Calculated properties

* ordered Cs0.2Rb0.8I (001) surface [Immm], 13.0 Å slab: HISS+SOC calculated lowest direct band-gap energy E_dir 4.412 eV
* InGeTe3 [P-31m], 2D form, thickness of 4 layers: r2SCAN+D3(BJ) calculated lowest direct band-gap energy E_dir 0.871 eV
* Al3AsSb2 (10-10) surface [P6_3mc], 11.0 Å slab: HSEsol calculated lowest direct band-gap energy E_dir 1.298 eV
* Mg2Cd3Se2Te3 [Imm2], (100) surface, 6.7 Å film: DFT-r2SCAN (remark: doubtful: the cells may differ in a second way, such as a distortion that only some of them made, so their differences needn't come from the stated change) calculated lowest direct band-gap energy E_dir 1.896 eV
* YAl3O6, (100) slab, ~10 Å thick, indexed on the ordered crystal's axes, outermost Al replaced by Sc: DFT-HSE06 calculated lowest direct band-gap energy E_dir 2.173 eV
* HfSn2S6 [P-31m], 2D form, thickness of 2 layers: HSE06+D3 calculated lowest direct band-gap energy E_dir 1.984 eV
* LiC2HO2 [P-1], (010) surface, 4.7 Å film: DFT-PBEsol calculated lowest direct band-gap energy E_dir 2.912 eV
* ordered Cd0.5Hg0.5Se0.5Te0.5 (110) surface [Pmc2_1], 7.7 Å slab: DFT (LDA) calculated lowest direct band-gap energy E_dir 1.006 eV
* ordered Cd0.75Zn0.25S0.5Te0.5 [P3m1]: N12-SX calculated lowest direct band-gap energy E_dir 1.004 eV, harmonic average of the effective mass of holes over crystal directions 0.345 mₑ
* Bi2Sb4Se4Te5 [Cm], sheet, 1 layer: PBEsol+D3(BJ) calculated lowest direct band-gap energy E_dir 0.749 eV
* Bi2S2Se (010) surface [Immm], 11.1 Å slab: N12-SX calculated lowest direct band-gap energy E_dir 1.727 eV
* SnBr2 [P-3m1], sheet, 1 layer: DFT-HSE06 calculated lowest direct band-gap energy E_dir 3.478 eV [experimental value: bulk SnBr2 (Pnma): band gap = 3.4 eV (powder, 300 K, diffuse reflectance)]